Formula	Symmetry	Case	experiment	Method	Remark	Result
BiCl3	-	sheet	-	PBE+D3	-	VBM depth below vacuum 7.80 eV
CaBe2Ge2	P4/nmm	-	volume 16.03 Å³/atom (diffraction)	PET-MAD-S 1.6 (machine-learned potential)	-	volume 15.8 Å³ per atom
Cd₆SSe₅	#156	strained +2.25% in shear between [0001] and [11-20]	-	HSE06@PBE	-	calculated direct gap Eg,dir 1.319 eV
KTaS₃	#160	-	-	PET-OMAD-S (machine-learned potential)	doubtful	ΔEf -1.05 eV atom⁻¹
ordered BaZr₀.₅Ti₀.₅O₃	#25	under biaxial strain of +0.5% in the (010) plane	-	vdW-DF-cx	doubtful	hole effective mass (harmonic mean over directions) 1.276 m_0
MnCoPd	#107	-	-	DFT-LDA	-	calculated electronic band gap 0.00 eV
zinc sulfide	#180	-	ZnS (sphalerite, F-43m): bulk modulus 77.1 GPa (298 K, adiabatic, from single-crystal constants)	rev-vdW-DF2	-	B0 80 GPa
ordered W₀.₅Mo₀.₅O₃	-	isolated sheet, in-plane εxx = εyy = -1%	-	GGA-PBEsol	-	hole effective mass (harmonic mean over directions) 1.173 m_0; strain energy per atom 3.011 meV/atom; mean normal membrane stress (tension positive) -2.435 N/m
Ba₂SrWO₆	#148	-	-	r²SCAN	-	me* 0.86 m_0
ordered GaP₀.₂₅As₀.₅Sb₀.₂₅	#6	-3.6% biaxial strain in (001), no Poisson relaxation	-	GFN1-xTB (tight binding)	-	strain energy per atom 31.06 meV/atom; mean in-plane stress σ∥ (positive = tensile) -6.074 GPa
HfNi₂Si₂	#139	under biaxial strain of +2% in the (100) plane	-	GGA-PBEsol	-	c-axis lattice parameter 9.796 angstrom; ρ 8.683 g/cc; mean nearest-neighbour distance 2.380 angstrom; minimum first-shell coordination distance d_min of Hf 2.867 angstrom; distance from Hf to its farthest first-shell neighbor 3.136 angstrom; strain component in the direction normal to (100) -2.147 %
Ga2PBr	R3m	-	-	PBE+D3(BJ)	without LO-TO splitting	ω_max(Γ) 384 cm⁻¹
RhCo₂Ag	#156	-	-	PET-OMat-S (machine-learned potential)	-	volume 13.5 Å³ per atom
SiCoGe	#189	-	-	GGA-PBEsol	-	average DOS within approximately ±0.2 eV of the Fermi level 0.706 states/eV per atom
Hf₂SeSF₄	#123	strained +1.8% in shear between [001] and [110]	-	CHGNet 0.3.0 (machine-learned potential)	-	strain energy per atom 0.459 meV/atom; shear stress 0.359 GPa
CoNiC₂O₆	#148	-	-	GGA-PBE	-	net spin moment 0.10 μB per atom
RuCoAl₂	#225	-	-	r²SCAN	doubtful: it includes the strain energy of another functional's geometry	ΔEf -0.66 eV atom⁻¹
zinc aluminate spinel	-	-1.6% axial strain in the [001] direction	-	MACE-MPA-0 (machine-learned potential)	-	strain energy per atom 1.350 meV/atom; stress along the uniaxial loading direction (positive for tension) -2.732 GPa
Ti₂NbVO₈	#35	-	-	rev-vdW-DF2	-	net spin moment 0.17 μB per atom
2H-WSSe	-	under biaxial strain of +2% in the (0001) plane	-	optB88-vdW	-	hole effective mass (harmonic mean over directions) 0.708 m_0; strain energy per atom 11.51 meV/atom; mean in-plane stress σ∥ (positive = tensile) 4.629 GPa
B₄N₃As	#187	-	-	PBE+D3(BJ)	-	ρ 2.912 g/cc; mean nearest-neighbour distance 1.621 angstrom; cell parameter a 2.807 angstrom; c-axis lattice parameter 13.38 angstrom; avg. NN distance at the As site (3 neighbors) 1.621 angstrom
In₂Ga₃AlSb₆	#8	strained +3.6% in shear between [010] and [100]	-	GGA-PBE	-	strain energy per atom 3.191 meV/atom; shear stress 0.911 GPa
Ca4As2Se	P-6m2	-	-	MACE-MPA-0 (machine-learned potential)	-	B0 36 GPa
LaO	Fm-3m	-	-	GGA-PBE	-	average DOS within approximately ±0.2 eV of the Fermi level 0.503 states/eV per atom; average electron speed at the Fermi level 6.954 10⁵ m/s
PtMoSe₂Te₂	#187	-	-	DFT-LDA	-	ΔEf -0.33 eV atom⁻¹
Ge2As2Te5	P-3m1	-2% biaxial strain in the (0001) plane	-	DFT-LDA	-	volume 25.3 Å³ per atom
BaPbSn₂O₆	#38	under biaxial strain of +0.8% in the (001) plane	-	GGA-PBE	-	volume 14.6 Å³ per atom
GaAlN2	R3m	-	-	DFT-LDA	-	volume 11.4 Å³ per atom
Ca2TaSnO6	P4/mmm	at 10 GPa	-	GGA-PBE	-	average DOS within approximately ±0.2 eV of the Fermi level 0.378 states/eV per atom
ordered Zr₀.₅Ti₀.₅O₂	#115	-	-	r²SCAN	-	volume 10.6 Å³ per atom
Lu₂GaScO₆	#123	under an applied pressure of 10 GPa	-	DFT-LDA	-	calculated electronic band gap 2.42 eV
NiCr₂Se₄	#227	-	-	PET-OMat-S (machine-learned potential)	-	ΔEf -0.45 eV atom⁻¹